| Compound | Symmetry | System | Functional | Remark | Result | experiment |
|---|---|---|---|---|---|---|
| europium zinc sulfide (EuZnS2) | R-3m, #166 | - | LDA (VWN) | doubtful | DOS within ~0.2 eV of EF 0.351 states/eV per atom; spin polarisation near the Fermi level 91.30 % | - |
| ZrHfSiGeTe8 | - | 2D slab, +1% uniaxial strain along the shortest lattice vector | DFT (r2SCAN) | doubtful | electron affinity χ 4.01 eV | - |
| WRu4Ir | Amm2 | - | PET-OMat-S (machine-learned potential) | - | atomic volume 14.3 Å^3/atom | - |
| Ga4TeSe2S | P3m1, #156 | - | PBE+D3(BJ) | without LO-TO splitting | highest phonon wavenumber at q = 0 (without LO–TO splitting) 310 1/cm | - |
| 4H-Cu | P63/mmc | - | DFT (PBE) | - | Fermi-level density of states 0.295 states/eV per atom; ⟨vF⟩ 9.949 10⁵ m/s | - |
| MoSeTe | - | 2D slab | DFT (PBEsol) | - | lowest zone-centre optic mode frequency (negative when imaginary) 135.8 1/cm | - |
| NbP | I41md | - | LAK | without LO-TO splitting | highest phonon wavenumber at q = 0 (without LO–TO splitting) 381 1/cm | highest zone-centre phonon 391 cm⁻¹ (single crystal, Raman at room temperature) |
| yttrium trichloride | P63/m, #176 | under 1 GPa | vdW-DF-C09 | - | average electron effective mass 1.17 m₀ | - |
| AgSnN | P63mc | - | PET-OMat-S (machine-learned potential) | - | enthalpy of formation 0.40 eV atom⁻¹ | - |
| α-germanium(II) telluride | R3m, #160 | (0001) biaxial strain, ε = +1.5% | rSCAN | without LO-TO splitting | highest phonon wavenumber at q = 0 (without LO–TO splitting) 152 1/cm | unstrained GeTe (rhombohedral ferroelectric, R3m): highest zone-centre phonon 127 cm⁻¹ (Raman scattering) |
| Ta3HfC2O2 | P3m1, #156 | - | MACE-MPA-0 (machine-learned potential) | - | lowest zone-centre optic mode frequency (negative when imaginary) 42.01 1/cm | - |
| HgSiO3 | R32, #155 | - | DFT (PBE) | doubtful: the gap is so narrow that the bands may be crossed or inverted | calculated direct band gap 0.445 eV | - |
| HfZr2CN2 | I4mm | - | MACE-MPA-0 (machine-learned potential) | without LO-TO splitting | highest phonon wavenumber at q = 0 (without LO–TO splitting) 512 1/cm | - |
| Ga3Li | Pm-3m | - | DFT (PBE) | doubtful | DOS within ~0.2 eV of EF 0.400 states/eV per atom; ⟨vF⟩ 10.79 10⁵ m/s | - |
| chromium thiobromide | Pmmn, #59 | AFM, alternating (010) planes | DFT (PBEsol) | - | net magnetic moment μ 0.00 μB per atom | CrSBr (orthorhombic layered van der Waals, Pmmn): saturation moment per atom 0.9167 μB (single crystal, in a saturating field, magnetization) |
| Heusler MnFe2Al | Fm-3m | - | DFT (PBEsol) | not the ground state; doubtful | DOS within ~0.2 eV of EF 0.444 states/eV per atom; spin polarisation near the Fermi level 82.08 % | - |